Relaxed structures from a DFT study of SnO2 (P42/mnm) with I on 2.08% of the O sites (1.1×10²¹ cm⁻³); periodic array of neutral dopants, at the undoped r2SCAN lattice

They can include metastable forms, forms that only their symmetry keeps from distorting, and reference structures, such as a clean host or a free molecule. Many lattices were held, and may come from another functional.

A doped cell (1 I, 47 O and 24 Sn atoms), relaxed in r2SCAN on the undoped crystal's lattice:
72
Lattice="0 9.5187 0 -9.5187 0 0 4.7593 4.7593 9.6027" pbc="T T T"
Sn -4.756 0.014 0
I -8.144 1.374 0
O -3.294 1.452 0
O -1.42 3.279 0
O -6.155 3.364 0
Sn -9.505 4.763 0
Sn -4.746 4.773 0
O -8.067 6.225 0
O -3.359 6.159 0
O -1.687 7.831 0
O -6.24 8.099 0
Sn -0.374 9.145 0
O -1.061 0.794 1.603
O -5.572 1.038 1.639
Sn -2.393 2.372 1.61
O -3.869 3.814 1.632
O -8.481 3.947 1.639
O -5.704 5.65 1.632
O -0.954 5.66 1.6
Sn -2.47 7.049 1.648
Sn -7.146 7.125 1.61
O 0.794 8.457 1.603
O -3.858 8.565 1.6
Sn -6.872 2.647 1.811
O -1.425 3.304 3.172
Sn 0.008 4.784 3.21
O -3.324 6.195 3.219
O 1.479 6.216 3.236
O -1.478 8.041 3.178
O -6.214 8.093 3.172
Sn -4.735 9.527 3.21
Sn 0.01 9.529 3.181
O -3.303 10.998 3.236
O 1.509 11.028 3.188
Sn -4.719 4.799 3.254
O -6.123 3.396 3.432
Sn -2.347 2.413 4.801
O 0.916 3.82 4.805
O -3.772 3.89 4.838
O -5.629 5.747 4.838
O -0.94 5.675 4.797
Sn -2.399 7.119 4.755
Sn -7.106 7.172 4.801
O -3.843 8.579 4.797
O 0.987 8.649 4.765
O -5.699 10.435 4.805
O -0.87 10.506 4.765
Sn 2.36 11.879 4.848
O -1.364 8.155 6.171
Sn 0.04 9.559 6.349
O -6.237 3.281 6.424
O -1.455 3.334 6.43
Sn -4.75 4.769 6.421
Sn 0.025 4.767 6.392
O 1.456 6.239 6.367
O -3.25 6.268 6.415
O -6.185 8.064 6.43
Sn -4.751 9.543 6.392
O -3.28 10.975 6.367
O 1.436 10.954 6.383
Sn -2.112 7.406 7.791
O 3.698 5.554 8
O -0.813 5.797 7.964
Sn 2.366 7.132 7.992
O 0.89 8.574 7.97
O -3.722 8.706 7.964
O -0.945 10.409 7.97
O 3.806 10.42 8.003
Sn 2.29 11.808 7.955
Sn -2.387 11.885 7.992
O -3.965 13.217 8
O 0.901 13.324 8.003

A doped cell (1 I, 47 O and 24 Sn atoms), relaxed in r2SCAN on the undoped crystal's lattice:
72
Lattice="0 9.5187 0 -9.5187 0 0 4.7593 4.7593 9.6027" pbc="T T T"
O -3.169 1.373 -0.001
O -6.226 3.41 0
O -5.474 1.088 1.63
Sn -2.418 2.423 1.625
O -3.898 3.823 1.606
O -8.572 3.852 1.611
O -5.705 5.678 1.641
O -0.933 5.667 1.602
Sn -2.439 7.049 1.644
Sn -7.179 7.127 1.604
O 0.728 8.436 1.597
O -3.831 8.555 1.616
O -1.003 0.926 1.658
Sn -6.956 2.62 1.766
O -1.466 3.348 3.194
Sn -4.734 4.795 3.241
Sn 0.003 4.773 3.213
O -3.296 6.17 3.217
O 1.492 6.18 3.225
O -6.246 8.125 3.157
O -1.495 8.068 3.187
Sn -4.729 9.535 3.208
Sn 0.022 9.51 3.193
O -3.275 10.986 3.243
O 1.525 10.99 3.19
O -6.179 3.411 3.373
Sn -2.344 2.406 4.812
O -3.806 3.85 4.818
O 0.895 3.798 4.804
O -0.914 5.701 4.798
O -5.614 5.755 4.83
Sn -2.392 7.123 4.763
Sn -7.103 7.166 4.787
O -3.865 8.557 4.795
O 0.954 8.61 4.782
O -5.674 10.46 4.801
O -0.855 10.514 4.769
Sn 2.367 11.882 4.837
O -1.42 8.17 6.226
O -6.255 3.309 6.412
O -1.487 3.365 6.442
Sn -4.736 4.752 6.407
Sn 0.03 4.776 6.391
O -3.233 6.23 6.41
O 1.485 6.227 6.356
O -6.225 8.107 6.407
Sn -4.757 9.532 6.386
Sn 0.024 9.555 6.359
O -3.268 10.939 6.374
O 1.463 10.93 6.383
Sn -2.196 7.38 7.834
O 3.755 5.685 7.942
O -0.713 5.849 7.969
Sn 2.34 7.18 7.974
O -3.811 8.612 7.987
O 0.858 8.58 7.993
O -0.948 10.435 7.958
O 3.827 10.427 7.997
Sn 2.322 11.809 7.955
Sn -2.421 11.887 7.995
O -4.031 13.196 8.002
O 0.929 13.315 7.983
I -2.983 5.638 9.601
O 3.309 8.057 9.6
Sn 4.752 9.516 9.6
Sn -0.029 9.576 9.601
O -3.289 10.933 9.601
O 1.431 10.913 9.601
O 3.113 12.639 9.601
O -1.387 12.758 9.6
Sn 4.224 14.156 9.602
Sn 0.08 14.262 9.601
